## Zr4Ti2NbMoSi8 (space group Cm), -2.4% uniaxial strain along [010]
PBE results
lattice parameter a: 10.37 Å
b: 7.298 Å
lattice constant c: 8.567 Å
theoretical density: 5.604 g/cm^3
average nearest-neighbor distance: 2.524 Å
shortest Mo nearest-neighbour distance: 2.640 Å

## Ni8GeSi3 (space group Pm), -2.4% uniaxial strain along [001]
PBE results
lattice parameter a: 5.174 Å
b: 3.759 Å
lattice constant c: 6.950 Å
theoretical density: 7.695 g/cm^3
average nearest-neighbor distance: 2.308 Å
shortest Ni nearest-neighbour distance: 2.248 Å

## MoReSn$_2$S$_8$ (space group #156), (0001)-plane biaxial strain: +3%
PBE+D3(BJ) results
lattice parameter a: 3.495 Å
lattice constant c: 23.30 Å
theoretical density: 5.230 g/cm^3
average nearest-neighbor distance: 2.530 Å
shortest Re nearest-neighbour distance: 2.447 Å
distance from Re to its farthest first-shell neighbor: 2.448 Å

## Hf2ZrAl (space group Pmm2), +1.6% biaxial strain in the (010) plane
PBEsol results
lattice parameter a: 3.145 Å
b: 4.889 Å
lattice constant c: 5.377 Å
theoretical density: 9.543 g/cm^3
average nearest-neighbor distance: 3.010 Å
shortest Zr nearest-neighbour distance: 3.015 Å

## tantalum pentoxide (space group #25)
PBEsol results
lattice parameter a: 3.834 Å
b: 7.310 Å
lattice constant c: 6.188 Å
theoretical density: 8.461 g/cm^3
average nearest-neighbor distance: 1.934 Å
shortest Ta nearest-neighbour distance: 1.920 Å
observed: Ta2O5 (phase not stated): density = 8.2 g/cm³ (given as specific gravity)

## ZnHgSeTe (space group #25), (001)-plane biaxial strain: +4.5%
PBE results
lattice parameter a: 4.550 Å
b: 4.605 Å
lattice constant c: 5.889 Å
theoretical density: 6.359 g/cm^3
average nearest-neighbor distance: 2.658 Å
shortest Te nearest-neighbour distance: 2.702 Å

## YSc$_4$N$_5$ (space group #12)
r2SCAN results
lattice parameter a: 10.75 Å
b: 3.240 Å
lattice constant c: 7.952 Å
theoretical density: 4.666 g/cm^3
average nearest-neighbor distance: 2.229 Å
β (conventional cell): 119.5 degrees

## Al$_2$TaNbO$_8$ (space group #8), uniaxial strain ∥ [100]: +1%
PBEsol results
lattice parameter a: 16.14 Å
b: 3.598 Å
lattice constant c: 4.931 Å
theoretical density: 5.288 g/cm^3
average nearest-neighbor distance: 1.841 Å
shortest O nearest-neighbour distance: 1.778 Å

## MoReS2Te2 (space group Imm2), -1% biaxial strain in the (010) plane
r2SCAN results
lattice parameter a: 6.945 Å
b: 7.413 Å
lattice constant c: 10.22 Å
theoretical density: 7.591 g/cm^3
average nearest-neighbor distance: 2.488 Å
shortest Re nearest-neighbour distance: 2.342 Å

## NbPtSi$_2$ (space group #11), 6 GPa
PBEsol results
lattice parameter a: 4.847 Å
b: 3.248 Å
lattice constant c: 7.454 Å
theoretical density: 9.812 g/cm^3
average nearest-neighbor distance: 2.412 Å
average distance from the Pt site to its 6 nearest neighbors: 2.564 Å

## γ-germanium nitride
PBE results
lattice parameter a: 8.312 Å
theoretical density: 6.337 g/cm^3
average nearest-neighbor distance: 1.945 Å
observed: a = 8.213 Å (powder, X-ray diffraction), density = 6.57 g/cm³ (γ, spinel)

## MgTi$_4$O$_8$ (space group #166), (0001)-plane biaxial strain: +0.8%
r2SCAN results
lattice parameter a: 6.034 Å
lattice constant c: 14.06 Å
theoretical density: 3.863 g/cm^3
average nearest-neighbor distance: 2.008 Å
shortest Mg nearest-neighbour distance: 2.154 Å
distance from Mg to its farthest first-shell neighbor: 2.154 Å

## AuCu$_3$Sn$_4$ (space group #10)
PBEsol results
lattice parameter a: 5.136 Å
b: 4.195 Å
lattice constant c: 7.200 Å
theoretical density: 9.231 g/cm^3
average nearest-neighbor distance: 2.616 Å
β (conventional cell): 90.24 degrees

## CdAg (space group #221)
PBEsol results
lattice parameter a: 3.307 Å
theoretical density: 10.12 g/cm^3
average nearest-neighbor distance: 2.864 Å
observed: a = 3.33 Å (β', B2, phase below 210 °C)

## YCo12B6 (space group R-3m)
PBE results
lattice parameter a: 9.380 Å
lattice constant c: 7.398 Å
observed: a = 9.443 Å (SrNi12B6 type, 298 K)

## Li$_2$Mn$_2$Nb$_2$O$_9$ (space group #15)
PBE+U results
lattice parameter a: 9.263 Å
b: 5.045 Å
lattice constant c: 14.26 Å
β (conventional cell): 94.80 degrees

## gold(III) oxide (space group #43)
PBEsol results
lattice parameter a: 10.47 Å
b: 12.82 Å
lattice constant c: 3.909 Å
theoretical density: 11.19 g/cm^3
average nearest-neighbor distance: 1.979 Å
observed: a = 10.52, b = 12.827, c = 3.838 Å (diffraction, on the paper's own axes), density = 10.61 g/cm³

## wurtzite CdTe (space group P63mc), +1% biaxial strain in the (0001) plane
PBE results
lattice parameter a: 4.722 Å
lattice constant c: 7.611 Å
theoretical density: 5.423 g/cm^3
average nearest-neighbor distance: 2.875 Å
shortest Cd nearest-neighbour distance: 2.875 Å
distance from Cd to its farthest first-shell neighbor: 2.881 Å
observed: unstrained CdTe (wurtzite, P63mc): a = 4.57, c = 7.47 Å (298 K), density = 5.9 g/cm³ (300 K)

## titanium dioxide-II, (010)-plane biaxial strain: +1.5%
PBE results
lattice parameter a: 4.651 Å
b: 5.494 Å
lattice constant c: 5.005 Å
theoretical density: 4.148 g/cm^3
average nearest-neighbor distance: 1.893 Å
shortest O nearest-neighbour distance: 1.893 Å
observed: TiO2 (Pbcn): a = 4.531, b = 5.501, c = 4.906 Å (powder, on the paper's own axes); unstrained TiO2 (columbite TiO2-II, Pbcn): density = 4.33 g/cm³

## Y$_2$InN$_3$ (space group #164), uniaxial strain ∥ [0001]: +1%
LDA results
lattice parameter a: 3.372 Å
lattice constant c: 16.44 Å
theoretical density: 6.863 g/cm^3
average nearest-neighbor distance: 2.376 Å
shortest Y nearest-neighbour distance: 2.361 Å
distance from Y to its farthest first-shell neighbor: 2.409 Å

## Ge$_3$Si$_8$C (space group #8), uniaxial strain ∥ [100]: -3%
r2SCAN results
lattice parameter a: 8.619 Å
b: 3.780 Å
lattice constant c: 15.02 Å
theoretical density: 3.218 g/cm^3
average nearest-neighbor distance: 2.215 Å
shortest C nearest-neighbour distance: 1.939 Å

## MoN (space group P63/mmc)
PBEsol results
lattice parameter a: 2.833 Å
lattice constant c: 11.31 Å
theoretical density: 9.291 g/cm^3
average nearest-neighbor distance: 2.147 Å
shortest Mo nearest-neighbour distance: 2.131 Å
distance from Mo to its farthest first-shell neighbor: 2.193 Å
observed: MoN (hexagonal): density = 9.2 g/cm³ (298 K)

## zinc sulfide (space group #186)
PBEsol results
lattice parameter a: 3.789 Å
lattice constant c: 61.89 Å
theoretical density: 4.206 g/cm^3
average nearest-neighbor distance: 2.320 Å
observed: ZnS (phase not stated): density = 4.1 g/cm³

## BaCoSO (space group Cmcm), +0.75% uniaxial strain along [010]
PBEsol results
lattice parameter a: 3.880 Å
b: 12.59 Å
lattice constant c: 6.012 Å
theoretical density: 5.524 g/cm^3
average nearest-neighbor distance: 2.227 Å
shortest S nearest-neighbour distance: 2.263 Å
observed: BaCoSO (Cmcm): a = 3.988, b = 12.755, c = 6.107 Å (X-ray powder diffraction, on the paper's own axes)